Calculations on ordered Ba0.5Sr1.5Au3 in Amm2 with PET-OMAD-S (machine-learned potential) yield an energy of formation of -0.66 eV per atom.
Calculations on a neutral Fe-on-Au antisite in FeRh4AuGa2 in P4/mmm (32-atom cell, from the pure elements) with WC (remark: doubtful: it includes the strain energy of another functional's geometry) yield a defect formation energy of -0.60 eV.
With HSE12s, we obtain for the (001) surface of Ti2NbIn in Cmcm (7.1 Å film) a work function of 4.29 eV.
Calculations on TiWMn4 in F-43m with r2SCAN meta-GGA yield a lattice constant a of 6.645 Å.
In the lab, Hg2GeTe4 (I-4) shows a band gap of 0.4 eV (polycrystal, Goldsmid-Sharp estimate from the measured Seebeck maximum). Calculations on Hg2GeTe4 in Fmm2 with HSE06 hybrid DFT yield a theoretical band gap of 1.18 eV.
With WC, we obtain for CaMg4NbO6 in C2/m (remark: doubtful: it includes the strain energy of another functional's geometry) an energy of mixing from Mg5NbO6 and Ca5NbO6 in the C2/m structure of 3.083 meV/atom.
With PET-MAD-S 1.6 (machine-learned potential), we obtain for BaGeAs2 in I-42d a lowest optical phonon at the zone centre (negative if imaginary) of 59.58 cm⁻¹.
With HSE06 hybrid DFT, we obtain for LaCrCl5F in I4mm a net moment of 0.38 μB per atom.